Formula, Space group, Case, Method, Remark, Result, observed
GaAl2N3, P3m1, ordered P3m1 structure with 33% unlike-atom pairs, DFT-LDA, -, formation energy -1.43 eV per atom, -
Sm2HfMn16, R3m, -, GGA-PBE, -, formation energy 0.06 eV per atom, -
Ta2V3Si3C, P63/mcm, -, GGA-PBE, -, net magnetic moment 0.00 μB per atom, -
half-Heusler titanium cobalt antimonide, -, -1% isotropic strain within the (111) plane, GGA-PBEsol, without LO-TO splitting, highest zone-center phonon frequency 272 cm⁻¹, "unstrained TiCoSb (half-Heusler, F-43m): highest zone-centre phonon 264 cm⁻¹ (300 K, Raman spectroscopy)"
ordered Ga0.75Al0.25N, P3m1, -2.25% [0001] uniaxial strain, GGA-PBE, -, mean transverse strain 0.446 %, -
ordered Sn0.5Si0.5, Pmma, -, GGA-PBEsol, -, volume 26.6 Å³ per atom, -
InGaAl2P4, P3m1, -, PET-OMat-S (machine-learned potential), -, volume 22.2 Å³ per atom, -
Mo (molybdenum), -, external pressure of 4.5 GPa, GGA-PBEsol, -, volume 15.1 Å³ per atom, Mo (Im-3m) at ambient pressure: volume 15.58 Å³/atom (diffraction)
PbAl2TiO6, I-42m, -, GGA-PBEsol, doubtful, hole mass (harmonic mean over directions) 0.783 m_e, -
Hf3ZrTiN5, Imm2, -1.5% isotropic strain within the (001) plane, r²SCAN, -, volume 11.1 Å³ per atom, -
BaGeO3, P63mc, -, GGA-PBE, -, hole mass (harmonic mean over directions) 2.194 m_e; energy relative to the P63/mmc structure -1.11 meV/atom, -
Si5C, I-4m2, +2% [001] uniaxial strain, Tersoff (force field), doubtful: it relaxed to a cell whose proportions differ from the given one's by over 8%, "energy relative to the unstrained cell 2.318 meV/atom; uniaxial stress, positive in tension 2.341 GPa", -
Si7C, Amm2, -2.4% isotropic strain within the (001) plane, PET-OMat-S (machine-learned potential), -, volume 17.1 Å³ per atom, -
ordered Sn2.25Si0.75O4, C222, -, GGA-PBE, doubtful, hole mass (harmonic mean over directions) 1.690 m_e, -
wurtzite carborundum, -, -1% [0001] uniaxial strain, MACE-MPA-0+D3(BJ) (machine-learned potential), -, volume 10.3 Å³ per atom, unstrained SiC (P63mc): volume 10.34 Å³/atom (diffraction)
TiNbCSi, R3m, -, PET-MAD-S 1.6 (machine-learned potential), -, formation energy -0.70 eV per atom, -
Nb2IrCo5, Amm2, -, GGA-PBE, -, density of states within about 0.2 eV of the Fermi level 0.863 states/eV per atom, -
Au4ZrS4, I-42m, -, MACE-MPA-0 (machine-learned potential), -, volume 23.1 Å³ per atom, -
BaAl2TiO6, P4/mmm, -, SevenNet-l3i5 (machine-learned potential), without LO-TO splitting, highest zone-center phonon frequency 1014 cm⁻¹, -
SnSi4C5, I-4m2, -, HSE, -, calculated band gap 1.98 eV, -
ZrTaWN3, P3m1, external pressure of 20 GPa, GGA-PBE, -, density of states within about 0.2 eV of the Fermi level 0.417 states/eV per atom, -
Bi5As3, R3m, -, PET-OMAD-S (machine-learned potential), -, elastic constant C44 21.17 GPa, -
Janus SnSSe, -, -, r²SCAN+rVV10, without LO-TO splitting, highest zone-center phonon frequency 318 cm⁻¹, -
AlBP2, P1, "chemically ordered, P1", HSE06@PBE, -, calculated band gap 1.43 eV, -